Simulation summary

| Crystal | Symmetry | Case | experiment | Functional | Remark | Result |
|---|---|---|---|---|---|---|
| Cd2SSe | P3m1 | biaxially strained by +1.5% in the (11-20) plane | - | GLLB-SC | - | computed minimum direct band gap 1.588 eV |
| zinc blende aluminum phosphide | F-43m | - | smallest direct gap = 3.6 eV (cubic, 4.2 K, at Γ point) | PBEsol | - | computed minimum direct band gap 3.152 eV |
| PbSnBa2O6 | Fm-3m | biaxially strained by +1% in the (001) plane | - | PET-MAD-S 1.6+D3(BJ) (machine-learned potential) | - | frequency of the lowest Γ-point optical mode (negative values denote imaginary frequencies) -99.20 cm⁻¹ |
| HfSi3CGe3 | Pmm2 | - | - | PET-OMat-S (machine-learned potential) | - | average volume per atom 20 A^3/atom |
| anatase-type zirconia | - | +1.5% strain applied along the [001] axis | unstrained ZrO2 (phase not stated): band gap = 5.6 eV | HSE06@PBE | - | computed band gap 6.0 eV |
| CaRbBr2I | Pmma | - | - | HSE06@PBE | - | computed minimum direct band gap 4.419 eV |
| Ga2PBr | R3m | - | - | PBE0@PBE | - | computed minimum direct band gap 2.648 eV |
| CdSnPBi | R3m | on the lattice of CdSnPSb | - | PBE+D3(BJ) | doubtful: differences from other cells or methods may come from unequal k-meshes, smearings or other settings | frequency of the lowest Γ-point optical mode (negative values denote imaginary frequencies) 32.55 cm⁻¹ |
| AlInP2 | P-4m2 | -0.5% strain applied along the [001] axis | Al0.5In0.5P (alloy, F-43m): smallest direct gap = 2.69 eV (film, 5 K) | r2SCAN+rVV10 | - | computed band gap 1.9 eV |
| AlGaInP3 | Cm | - | - | RPBE | - | computed minimum direct band gap 1.611 eV |
| Li3NaH8N4 | C2 | P = 3 GPa | - | PET-MAD-S 1.6+D3(BJ) (machine-learned potential) | doubtful: it relaxed to a cell whose proportions differ from the given one's by over 8% | frequency of the lowest Γ-point optical mode (negative values denote imaginary frequencies) 123.3 cm⁻¹ |
| Pt3MgN3F3 | Pm | biaxially strained by -1% in the (001) plane | - | LDA | - | average volume per atom 13 A^3/atom |